Calculated properties

## rhombohedral KClF6 in R-3
r2SCAN results
distance to the next valence band: 1.49 eV

## orthorhombic FeAlH3 in Cmcm
r2SCAN+rVV10 shifted to the HSE06 gap results
refractive index at 589 nm (along a): 3.33
refractive index at 589 nm (along b): 2.97
refractive index at 589 nm (along c): 3.01

## monoclinic YInSn2Br8 in P2/m
HSE06 results
calculated band gap: 2.43 eV

## orthorhombic Ca2Cu2Ga in Immm
r2SCAN results
permittivity at 633 nm (ε1): -10
permittivity at 633 nm (ε2): 10

## SrRh6P4 in P-6m2
r2SCAN results
reflectance (450 nm): 54 %
reflectance (550 nm): 50 %
reflectance (633 nm): 51 %
reflectance (650 nm): 51 %

## rhombohedral Rb4La3CeS8 in R-3m
r2SCAN+rVV10 results
electrons per atom (filled shells, Ce 4f): 1.2
band centre from the valence band top (filled shells, Ce 4f): -0.26 eV
electrons per atom (filled shells, S 3p): 4.9
band centre from the valence band top (filled shells, S 3p): -2.90 eV

## monoclinic Tl2PbHgCl4 in C2/m
r2SCAN+rVV10 results
calculated least direct gap: 2.67 eV
calculated band gap with spin-orbit coupling: 1.81 eV

## tetragonal YRh4ZnGa2 in P4/mmm
r2SCAN results
calculated band gap: 0.00 eV

## BaSr4Ga2 in Cmmm
r2SCAN results
density: 3.54 g/cm³

## T′-Pr2CuO4
r2SCAN results
bulk over shear modulus: 2.19
longitudinal sound speed: 5.82 km/s
transverse sound speed: 3.10 km/s
mean sound speed: 3.46 km/s
Debye temperature: 427 K
minimum lattice thermal conductivity: 1.1 W/(m K)
measured: Debye temperature 361 K (single crystal, calorimetric, small-mass calorimetry)

## trigonal K3BiTa2O9 in P-3m1
r2SCAN results
mean Bader charge (K): 0.84 e
mean Bader charge (Bi): 2.72 e
mean Bader charge (Ta): 3.03 e
mean Bader charge (O): -1.26 e

## KSb4F13 in I4/m
r2SCAN+rVV10 results
mean Bader basin volume (K): 17.2 Å³
mean Bader basin volume (Sb): 17.8 Å³
mean Bader basin volume (F): 14.2 Å³

## tetragonal Sr2Ir3CuGe4 in P-4m2
r2SCAN results
plasma frequency: 3.89 eV
rms Fermi velocity: 4.53 ×10⁵ m/s
resistivity times mean free path: 15.7 ×10⁻¹⁶ Ω m²
lowest plasma frequency: 2.15 eV
highest plasma frequency: 4.51 eV
resistivity times mean free path along best axis: 11.9 ×10⁻¹⁶ Ω m²

## rhombohedral SrCa2LaIn4 in R-3m
r2SCAN results
electrons per atom (filled shells, In 5p): 2.5
band centre from the Fermi level (filled shells, In 5p): -1.50 eV

## trigonal BiAlAsO6 in P-31c
r2SCAN results
formation energy: -1.80 eV per atom

## CaPdZnSi2 in I-4m2
r2SCAN results
interband ε2 (3 eV): 15
interband ε2 (5 eV): 6.4